CoO₃Sr₂ (Immm), in the Ca₂CoO₃ lattice
functional: HSE06
largest spin moment on one atom: 0.928 μB

Pd4Ge (P2/m)
functional: r2SCAN+SOC
density of states within about 0.4 eV of the Fermi level: 0.455 states/eV per atom

FH₂K₂Rb (I4/mmm), -0.75% (001) biaxial strain
functional: MS1
calculated band gap: 4.50 eV

BrCsF₆ (R3̄m), +0.75% (112̄0) biaxial strain
functional: SG4
volume: 20.5 Å³/atom
observed: unstrained BrCsF6 (R-3): volume 17.48 Å³/atom (diffraction)

CH₂ClF (P2₁)
functional: HSE06+D3
lattice constant a: 5.061 Å
density: 1.631 g/cm³
mean distance to the nearest neighbour: 1.278 Å
β of the conventional cell: 107.6 °
shortest distance from C to its first shell of neighbours: 1.085 Å
longest distance from C to its first shell of neighbours: 1.086 Å
observed: a = 6.768, b = 4.148, c = 5.021 Å (30 K, neutron powder diffraction, on the paper's own axes)

21R-CSi, +1.2% [11̄00] uniaxial strain
functional: PBEsol
remark: without LO-TO splitting
highest zone-center phonon frequency: 934 cm-1
observed: unstrained CSi (3-layer polytype, F-43m): highest zone-centre phonon 795 cm⁻¹ (Raman)

TiPdCuGa (F-43m)
functional: HSE12s
bulk modulus: 158 GPa

Lu₃Sb₂Se₂Y (Cm)
functional: optPBE-vdW
density of states within about 0.2 eV of the Fermi level: 0.404 states/eV per atom

BiLiO₆Sc₂ (R3)
functional: PBEsol
static dielectric constant: 17.3

GaGeSi₂ (R3m)
functional: PET-OMat-S (machine-learned potential)
bulk modulus: 63 GPa

As₃Cd₂NSn₂ (C2)
functional: PBEsol
formation energy: 0.03 eV/atom

Al₂CaMg₂N₄ (Cm)
functional: PBEsol
transverse speed of sound in a polycrystal: 5.047 km/s
elastic Debye temperature: 730.0 K

Br₅HfIRb₂ (I4mm)
functional: PBEsol
remark: doubtful
mean electron effective mass: 1.13 m_e

NbAu5 (Cmmm), -2.4% uniaxial strain along [001]
functional: r2SCAN
lattice constant a: 4.398 Å
lattice constant b: 12.28 Å
lattice constant c: 3.910 Å
density: 16.94 g/cm³
mean distance to the nearest neighbour: 2.804 Å
shortest distance from Au to its first shell of neighbours: 2.801 Å

TaW3 (P4/mmm)
functional: r2SCAN
density of states within about 0.2 eV of the Fermi level: 0.336 states/eV per atom
mean Fermi velocity: 7.948 10⁵ m/s

S₃Sn (P4/mmm)
functional: LAK
remark: doubtful
density of states within about 0.2 eV of the Fermi level: 0.605 states/eV per atom
mean Fermi velocity: 7.332 10⁵ m/s

Ga₅IrTi (P4/mmm)
functional: r2SCAN+SOC
volume: 16.1 Å³/atom

Al₄InPSb₄ (Cm)
functional: TPSSh
calculated smallest direct gap: 1.374 eV

Pt₂SSe₃ (P2/m)
functional: rev-vdW-DF2
density of states within about 0.4 eV of the Fermi level: 0.181 states/eV per atom
energy of mixing from PtS2 and PtSe2 in the R-3m structure: 4.329 meV/atom

GaInPSb (Pmm2), +1.5% [100] uniaxial strain
functional: PBEsol+D3(BJ)
volume: 26.1 Å³/atom

Ag₂Ba₂F₂SeTe (P4mm), -1.5% (100) biaxial strain
functional: HSE06
volume: 23.5 Å³/atom

9R-BaRuO3 (R-3m), -0.8% uniaxial strain along [0001]
functional: HSE06
calculated band gap: 0.00 eV

Rb2YScSe2S2 (P2/m)
functional: r2SCAN
calculated band gap: 2.13 eV

BaPb2F6 (Immm), at 5 GPa
functional: PBEsol
volume: 16.7 Å³/atom

Ga5N3As2 (R3m), -2% biaxial strain in the (10-10) plane
functional: HSE06
calculated band gap: 0.00 eV

rock-salt PbTe (Fm-3m), +1.2% uniaxial strain along [111]
functional: SevenNet-0 (machine-learned potential)
volume: 35.5 Å³/atom
observed: unstrained PbTe (Fm-3m): volume 33.61 Å³/atom (298 K, diffraction)

AuCTi₂ (R3̄m)
functional: HSE06
calculated band gap: 0.00 eV

Ge₃W₂ (I4/mmm)
functional: r2SCAN+SOC
formation energy: 0.32 eV/atom

Mg₂S₃Sr (P3̄m1)
functional: r2SCAN
remark: without LO-TO splitting
highest zone-center phonon frequency: 360 cm-1

Sn2MoS3Te3 (P3m1)
functional: r2SCAN
remark: doubtful: it includes the strain energy of another functional's geometry
formation energy: -0.22 eV/atom

SSeTe₂Zr₂ (P3m1), +0.5% [112̄0] uniaxial strain
functional: vdW-DF3-opt2
volume: 26.9 Å³/atom

Ba₄BiO₁₀Y₃ (P1)
functional: PBEsol
density: 5.464 g/cm³
mean distance to the nearest neighbour: 2.214 Å
lattice constant a: 6.293 Å
lattice constant b: 7.455 Å
lattice constant c: 7.746 Å
mean distance from the Y site to its first shell of neighbours: 2.150 Å